First-principles data

| crystal | symmetry | functional | remark | result | experiment |
|---|---|---|---|---|---|
| chalcopyrite MgSiP2 | - | rVV10 | - | lattice constant a 5.732 Å; lattice constant c 10.369 Å | a = 5.72, c = 10.11 Å |
| perovskite FeYO3 | - | vdW-DF-cx | in its own antiferromagnetic order | net magnetization 0.0 μ_B/atom | - |
| beta-MnS | F-43m, no. 216 | BEEF-vdW | in its own antiferromagnetic order | net magnetization 0.0 μ_B/atom | - |
| RbTiO5As | Pna2_1, no. 33 | HSE06+D3 | - | ε∞ 3.32 | - |
| Ta2Tl4S11 | P-1, no. 2 | DFT (r2SCAN) | - | lattice constant c 13.342 Å; unit-cell parameter α 72.22 deg; β 89.09 deg; interaxial angle gamma 85.26 deg | - |
| Sn2RbBr5 | I4/mcm, no. 140 | HSEsol | - | formation energy from the elements -1.1 eV atom⁻¹ | - |
| perovskite OsNaO3 | - | BLYP | - | formation energy from the elements -1.4 eV atom⁻¹ | - |
| perovskite KZnF3 | Pm-3m | revTPSS | - | bulk modulus B0 76 GPa | bulk modulus = 79.97 GPa (perovskite, 295 K, adiabatic, ultrasonic pulse) |
| chalcopyrite GaCuSe2 | - | RPBE | - | lattice constant a 5.746 Å; lattice constant c 11.392 Å | a = 5.618, c = 11.01 Å (chalcopyrite, 298 K) |
| wurtzite GaN | P63mc | r2SCAN+D4 | - | bulk modulus B0 202 GPa | bulk modulus = 195 GPa (wurtzite) |
| sphalerite ZnSe | - | revPBE | without LO-TO splitting | highest-frequency Γ mode without LO–TO splitting 187 cm-1 | highest zone-centre phonon = 205 cm⁻¹ (zinc blende, powder, 300 K, Raman scattering) |
| BaGa2Si2O8 | C2/c | DFT (r2SCAN) | - | V/N 15 A^3/atom | volume = 14.66 Å³/atom (diffraction) |
| Ru3Ba4O10 | Cmce, no. 64 | BLYP | - | elastic stiffness c33 117 GPa; elastic stiffness c44 44.7 GPa; elastic stiffness c66 26.6 GPa | - |
| Sn4As3 | R-3m, no. 166 | DFT (PBEsol) | - | lattice constant a 4.083 Å; lattice constant c 35.860 Å | a = 4.087, c = 36.045 Å (X-ray diffraction) |
| rutile RuO2 | - | MACE-MPA-0 (a learned potential that was trained on PBE), at its own relaxed structure and not DFT's | - | V/N 11 A^3/atom | volume = 10.45 Å³/atom (diffraction) |
| YCl3 | C2/m | r2SCAN0 | - | V/N 32 A^3/atom | volume = 31.05 Å³/atom (diffraction) |